First-principles data

Q: What does r2SCAN+rVV10 give for K3TaSeS3 (R3c)?
A: The modulus of rigidity (G) is 8.1 GPa and the Young's modulus is 21.3 GPa.

Task: estimate the r2SCAN result for tetragonal PtTl2 (I4/mcm, tetragonal).
Answer: modulus of rigidity (G) 22 GPa and Young's modulus 61 GPa

Task: estimate the r2SCAN+rVV10 result for monoclinic Sn2TeSe (P2_1, monoclinic).
Answer: modulus of rigidity (G) 17 GPa and Young's modulus 43 GPa

Task: estimate the r2SCAN+U result for monoclinic chromium vanadate (C2/m, monoclinic).
Answer: modulus of rigidity (G) 74 GPa and Young's modulus 193 GPa

Q: What does r2SCAN give for ZnTe (F-43m)?
A: The modulus of rigidity (G) is 25 GPa and the Young's modulus is 65 GPa.
Measurements on ZnTe (F-43m) find a shear modulus of 23.4 GPa and a Young's modulus of 61.1 GPa.

Q: What does r2SCAN give for tetragonal Be2TeSe (I-42d, tetragonal)?
A: The modulus of rigidity (G) is 49 GPa and the Young's modulus is 119 GPa.

Q: What does r2SCAN give for MgZr2S4 (Fd-3m)?
A: The modulus of rigidity (G) is 22 GPa and the Young's modulus is 60 GPa.

Q: What does r2SCAN give for rhombohedral Cr3Re2C4 (R3m, rhombohedral)?
A: The modulus of rigidity (G) is 257 GPa and the Young's modulus is 626 GPa.

Task: estimate the r2SCAN result for Rb2BrCl5 (P21/m).
Answer: modulus of rigidity (G) 5 GPa and Young's modulus 13 GPa

Task: estimate the r2SCAN result for Ba7Ca2Mn5O20 (R-3m).
Answer: modulus of rigidity (G) 48 GPa and Young's modulus 124 GPa

Q: What does r2SCAN give for SrV3O9 (C2221)?
A: The modulus of rigidity (G) is 11 GPa and the Young's modulus is 30 GPa.

Task: estimate the r2SCAN+rVV10 result for tetragonal LaOsGe3 (I4mm, tetragonal).
Answer: modulus of rigidity (G) 57 GPa and Young's modulus 146 GPa

Q: What does PBEsol give for orthorhombic Sc7MoN8 (Cmmm, orthorhombic)?
A: The modulus of rigidity (G) is 175 GPa and the Young's modulus is 421 GPa.

Task: estimate the r2SCAN result for trigonal HgTe5 (P3_221, trigonal).
Answer: modulus of rigidity (G) 11 GPa and Young's modulus 26 GPa

Task: estimate the r2SCAN result for hexagonal Pd2Ge.
Answer: modulus of rigidity (G) 44 GPa and Young's modulus 122 GPa

Task: estimate the r2SCAN+rVV10 result for Zr3TiO8 (P21).
Answer: modulus of rigidity (G) 85 GPa and Young's modulus 210 GPa